DFT results

Within PBEsol, Pd substituting for Ta in Ta2O5 in Cmmm (12.5% Pd) is found to have a calculated widest DOS gap near the Fermi level EF of 0.955 eV and a calculated energy separation between the highest filled and lowest empty states of 0.000 eV. Experimentally, undoped Ta2O5 (Amm2) has a band gap of 4.0 eV (powder, diffuse reflectance).